DFT results

Within MACE-MPA-0 (machine-learned potential), ordered MgSn0.5Si0.5N2 (I-4, tetragonal) (-1% strain applied along the [001] axis) is found to have a cell volume per atom of 12.6 A^3/atom. C14H12N2O4 (P-1, triclinic) ((001) biaxial strain, ε_∥ = +1.6%, ε_⊥ = 0) was studied in DD-RSH-CAM, where its calculated E_g equals 5.86 eV. Fe9PdPt2 (P4/mmm, tetragonal) (-0.5% strain applied along the [001] axis) was studied in EAM (force field), where its cell volume per atom equals 12.2 A^3/atom. Within DFT-HSE06, TlNa2AgO2 (I4/mmm) is found to have a N(E) within ~0.2 eV of E_F of 0.025 states/eV per atom. Within PET-OMat-S (machine-learned potential), Sr2CrTaO6 (P4/mcc) (remark: not the ground state) is found to have a cell volume per atom of 12.8 A^3/atom. TiNb2Si2 (P4/mbm) was studied in DFT-r2SCAN, where its E_f equals -0.82 eV per atom. Cu2BeGeS4 (I-4, tetragonal) ((001) biaxial strain, ε = -1%) was studied in DFT-HSE06, where its cell length a equals 5.194 angstrom, its cell parameter along the c axis equals 10.17 angstrom, its density ρ equals 4.080 g/cm3, its average nearest-neighbour interatomic distance equals 2.171 angstrom, its distance from beryllium to the closest atom in its first coordination shell equals 2.107 angstrom and its first-shell Be bond distance (max.) equals 2.107 angstrom. GaRhFeZr (F-43m, cubic) was studied in RPA@r2SCAN, where its E_f equals -0.60 eV per atom. C12H12Se4 (C2/m) (at 4.5 GPa) was studied in HSE06+D3, where its calculated min. direct gap equals 2.095 eV. KCoF3 (P4/mmm) (-0.75% uniaxial strain along [001]) was studied in DFT-r2SCAN, where its N(E) within ~0.4 eV of E_F equals 0.702 states/eV per atom, its largest on-site spin moment equals 2.730 Bohr magnetons, its strain energy equals 0.571 meV per atom and its uniaxial stress σ (positive in tension) equals -1.151 GPa. Experimentally, unstrained KCoF3 (P4/mmm) has an ordered moment of 3.33 μB (powder, for Co, neutron diffraction). Within MS1, CdTi4SiC2 (P-6m2, hexagonal) is found to have a N(E) within ~0.2 eV of E_F of 0.402 states/eV per atom. CdAgPS4 (I-4, tetragonal) (at the lattice parameters of NaCdPS4) was studied in DFT-PBEsol (remark: doubtful), where its hole effective mass (harmonic mean over directions) equals 0.996 m₀. Within DFT-r2SCAN, ordered Hg0.2Mg0.8O (I4/mmm, tetragonal) is found to have a density ρ of 5.832 g/cm3, an average nearest-neighbour interatomic distance of 2.077 angstrom, a cell length a of 3.101 angstrom, a cell parameter along the c axis of 22.38 angstrom and an average distance from the Hg site to its 6 nearest neighbors of 2.306 angstrom. Within DFT-r2SCAN, ordered Hf0.5Ti0.5Ir2Zn (P4/mmm, tetragonal) (P4/mmm ordering, 33% unlike pairs) is found to have a cell length a of 4.469 angstrom, a cell parameter along the c axis of 5.946 angstrom, a density ρ of 15.75 g/cm3 and an average nearest-neighbour interatomic distance of 2.675 angstrom. VNi (P4/mmm) was studied in WC, where its E_f equals -0.21 eV per atom. CuNiCoZr (Pmmm, orthorhombic) (at the lattice parameters of TiCoNiCu) was studied in DFT-r2SCAN, where its N(E) within ~0.2 eV of E_F equals 0.174 states/eV per atom, its avg. Fermi velocity v_F equals 4.121 10⁵ m/s, its arithmetic mean of the Voigt and Reuss shear moduli equals 117.2 GPa, its polycrystalline Young's modulus (Hill) equals 309.8 GPa, its largest on-site spin moment equals 0.000 Bohr magnetons and its Voigt-Reuss-Hill Poisson ratio ν_VRH equals 0.321. Within rVV10, ZrSSe (Pmn21, orthorhombic) is found to have an effective mass of electrons of 1.05 m₀. C20H8N2S4 (P21, monoclinic) (at 3 GPa) was studied in rev-vdW-DF2 (remark: doubtful), where its hole effective mass (harmonic mean over directions) equals 1.489 m₀. Y2SrTe4 (P2/m, monoclinic) was studied in DFT (LDA) (remark: doubtful: it includes the strain energy of another functional's geometry), where its E_f equals -1.49 eV per atom. δ′-NbN (+1.5% strain applied along the [11-20] axis) was studied in DFT-r2SCAN, where its cell volume per atom equals 10.7 A^3/atom. In the lab, unstrained NbN (P63/mmc) shows a volume of 10.55 Å³/atom (diffraction). Within MACE-MPA-0 (machine-learned potential), Mn4Co3Ni (I4/mmm) (remark: without LO-TO splitting) is found to have a maximum zone-center phonon frequency (no LO-TO splitting) of 272 cm^-1. Within HSEsol, Ru8Ga (I4/mmm) is found to have a calculated E_g of 0.00 eV. Within rVV10, C8H6BrN3O2 (P-1, triclinic) (at 1 GPa) is found to have a cell volume per atom of 10.1 A^3/atom. When C8H6BrN3O2 (P-1) at ambient pressure is measured, the volume is 11.27 Å³/atom (298 K, diffraction). Al2Cu3PdZr2 (P3m1, trigonal) was studied in HSEsol, where its calculated E_g equals 0.00 eV. Within DFT-r2SCAN, NiPtMn2N (P4/mmm, tetragonal) (at 10 GPa) is found to have a N(E) within ~0.2 eV of E_F of 0.376 states/eV per atom, a DOS spin polarization near E_F of -36.93 %, an arithmetic mean of the Voigt and Reuss shear moduli of 111.5 GPa, a polycrystalline Young's modulus (Hill) of 288.3 GPa, an elastic stiffness c11 of 381.9 GPa and an elastic stiffness c12 of 121.6 GPa. Within RPA@PBEsol, FeMn (R-3m) (remark: not the ground state; doubtful: it includes the strain energy of another functional's geometry) is found to have a relative energy vs. the Pmma polymorph of 77.77 meV per atom. CdSiP2 (I-42d) was studied in HSE12s, where its calculated E_g equals 1.97 eV. Measurements on it find a band gap of 2.3 eV (chalcopyrite). C7H5BrSe2 (P21, monoclinic) was studied in r2SCAN+D3(BJ) (remark: doubtful), where its effective mass of electrons equals 2.38 m₀. Within DFT-PBEsol, Mo5V3 (P4/mmm, tetragonal) is found to have a cell volume per atom of 14.4 A^3/atom. Within BLYP, NbTi2CrN4 (Cm, monoclinic) (++− spin pattern) (remark: doubtful: it includes the strain energy of another functional's geometry) is found to have a magnetic energy difference ΔE vs. the FM-start calculation of 46.05 meV per Cr atom. Within DFT-HSE06, Al10WTi (P312, trigonal) ((0001) biaxial strain, ε_∥ = +1.5%, ε_⊥ = 0) is found to have a calculated E_g of 0.00 eV. Within r2SCAN+D3(BJ), α-As ((0001) biaxial strain, ε = -2.4%) is found to have an out-of-plane strain ε_⊥ for the (0001) orientation of 8.398 %.